SrNdCrO4 in I4mm by HSE06 hybrid DFT (remark: 4f moments left out) → magnetic moment per atom 0.00 μB per atom
CdSn2As2 in I41/amd by r2SCAN+rVV10, for the best-conducting or the mean polarisation (remark: above a zero of ε1 at 0.61 eV that is too damped to count) → lowest plasmon energy ħω_p (highest-conductivity or averaged polarization) 13.99 eV
GaTe in R3m by r2SCAN+D4 → cell volume per atom 30.6 A^3/atom; vs measured: GaTe (C2/m): volume = 29.94 Å³/atom (diffraction)
Ta2W5 in I4/mmm by r2SCAN meta-GGA → calculated density 18.55 g cm⁻³, formation energy ΔE_cp relative to the most competing phases 1 meV atom⁻¹, cohesive energy E_c 8.07 eV per atom, DOS at E_F 0.34 per eV per atom
Ti5Nb3 in P4/mmm by r2SCAN meta-GGA → transport spin polarisation P_t (negative for minority spin) 0.00 %, lowest plasma frequency ω_p along any direction 2.70 eV, largest principal value of the plasma frequency tensor 3.42 eV, ρ_0λ 12.7 10⁻¹⁶ Ω m², resistivity–mean free path product along the most favorable axis 11.1 10⁻¹⁶ Ω m², resistivity–mean free path product along the least favorable axis 18.0 10⁻¹⁶ Ω m²
Li2HfS3 in C2/m by r2SCAN meta-GGA → K_0 52 GPa
Cd3(AsO4)2 in P21/c by BSE on r2SCAN → O K-edge linear dichroism 2.19 Mb
corundum-type In2S3 by Boltzmann equation in r2SCAN → off-diagonal share of the lattice thermal conductivity at 300 K from r2SCAN Boltzmann transport 6.08 %, lattice thermal conductivity anisotropy ratio κ_max/κ_min at 300 K (BTE, r2SCAN) 1.27, minimum over directions of the lattice thermal conductivity κ_l at 300 K from r2SCAN Boltzmann transport 3.50 W/m·K, average phonon broadening relative to mode frequency at 300 K from the BTE with the r2SCAN functional 2.98 %, directionally averaged lattice thermal conductivity κ_L at 300 K from the r2SCAN phonon BTE 3.82 W/m·K